Computed values

| Crystal | Space group | Case | Functional | Remark | Result | lab value |
|---|---|---|---|---|---|---|
| NiFe | R-3m | - | PBE | - | magnetic moment 1.61 μB per atom | Fe0.5Ni0.5 (alloy, Fm-3m): saturation moment per atom = 1.69 μB (experimental value quoted from Swartzendruber et al.) |
| InTe | R3m | - | PBEsol+D3(BJ) | - | computed band gap 0.15 eV | InTe (tetragonal TlSe-type, I4/mcm): band gap = 0.4 eV (77 K, scanning tunnelling spectroscopy) |
| orthorhombic PtSi (001) surface | - | 5.9-Å-thick slab | optB88-vdW | doubtful: it includes the strain energy of another functional's geometry | surface energy 1.60 J/m² | - |
| hexagonal CdS | - | - | LDA | - | computed band gap 1.24 eV | band gap = 2.5 eV (wurtzite, bulk) |
| SnSe2 | P6222 | (10-11) surface, 10.1 Å film | r2SCAN+D3(BJ) | doubtful: the cells may differ in a second way, such as a distortion that only some of them made, so their differences needn't come from the stated change | ionization energy 6.21 eV | - |
| rhombohedral Hf₃MoC₄ | R3̄m | - | PBEsol | - | lattice constant a 3.204 Å; lattice constant c 31.36 Å | - |
| hexagonal PtPdSi (101̄0) surface | P6̄2m | 16.7-Å-thick slab | PBEsol | - | mean distance to the nearest neighbour 2.419 Å; distance between the film's outermost nuclei 15.14 Å; shortest distance between two atoms 2.331 Å | - |
| 1T-TiSe2 | P-3m1 | - | r2SCAN+D3(BJ) | - | density of states within about 0.2 eV of the Fermi level 0.229 states/eV per atom; mean Fermi velocity 3.237 10⁵ m/s | - |
| orthorhombic MgCdSSe | Pmm2 | neutral missing Cd atom (v_Cd), pure-element reservoirs, 32-atom supercell | PET-OMAD-S (machine-learned potential) | - | formation energy 3.62 eV | - |
| rocksalt CdTe | Fm3̄m | - | PBEsol+D3 | doubtful | density of states within about 0.4 eV of the Fermi level 0.366 states/eV per atom | - |
| orthorhombic ordered NiGe₀.₅Si₀.₅ (010) surface | Pmc2₁ | 11.5-Å-thick slab | PBE | - | work function 4.34 eV | - |
| α-Ta₂C | - | - | r2SCAN | doubtful | mean Fermi velocity 4.548 10⁵ m/s | - |